Computed values

| Crystal | Space group | System | Theory | Remark | Result | measured |
|---|---|---|---|---|---|---|
| VNiAs | Pnma | - | DFT-LDA | - | density of states within about 0.4 eV of the Fermi level 0.906 states/eV per atom | - |
| Ca2Au2AsSb | P3m1 | - | DFT (PBEsol) | doubtful | lattice constant c 7.684 Å | - |
| Y3InS6 | Cmc21 | - | PET-MAD-S 1.6 (machine-learned potential) | without LO-TO splitting | highest zone-center phonon frequency 353 cm-1 | - |
| Nb4MgC2As | P-6m2 | - | r2SCAN meta-GGA | - | formation energy -0.6 eV/atom | - |
| VCo3B2 | P6/mmm | - | optB88-vdW | - | volume 10 Å³/atom | - |
| Pt2NiAl3 | P4/mmm | - | HSE06 hybrid DFT | - | density of states within about 0.2 eV of the Fermi level 0.255 states/eV per atom | - |
| Co4Pt5Cu | P4/mmm | +2% biaxial strain in the (001) plane | r2SCAN meta-GGA | - | density of states within about 0.2 eV of the Fermi level 0.767 states/eV per atom; spin polarisation near the Fermi level -62.08 %; largest spin moment on one atom 2.227 μB; orbital moment of the most magnetic element 0.106 μB; energy relative to the unstrained cell 11.27 meV/atom; mean in-plane stress, positive in tension 5.994 GPa | - |
| calcite-type AlBO3 | - | - | MACE-MPA-0 (machine-learned potential) | - | volume 8 Å³/atom | volume = 7.91 Å³/atom (diffraction) |
| ZrP2O6H2 | P-3m1 | +1.6% biaxial strain in the (0001) plane, other dimensions held | HSE06+D3 | doubtful | hole mass (harmonic mean over directions) 1.957 m_e | - |
| D022 NbAl3 | - | +2% biaxial strain in the (110) plane | LDA (VWN) | - | density of states within about 0.2 eV of the Fermi level 0.172 states/eV per atom; mean Fermi velocity 2.832 10⁵ m/s | - |
| La2Ir3RhGe4 | P-4m2 | at 5 GPa | BLYP | doubtful: the k-mesh, or the interpolation on it, may be too coarse | density of states within about 0.2 eV of the Fermi level 0.557 states/eV per atom | - |
| SrCu2O3 | Pmmn | at 10 GPa | DFT (PBEsol) | - | longest distance from Sr to its first shell of neighbours 2.529 Å; change in volume -9.080 % | - |
| PbSi4O9 | C2 | - | r2SCAN meta-GGA | doubtful | hole mass (harmonic mean over directions) 2.543 m_e | - |
| La3FeIn | Pm-3m | - | r2SCAN meta-GGA | - | bulk modulus 50 GPa | - |
| Sn4Zn4Te3Se5 | Cmm2 | Cmm2 order with 25% unlike pairs | BEEF-vdW | doubtful: it includes the strain energy of another functional's geometry | energy relative to the Cmm2 order with 58% unlike pairs 7.852 meV/atom | - |
| C7H3F2P | P21/m | - | HISS+SOC | - | calculated band gap 3.7 eV | - |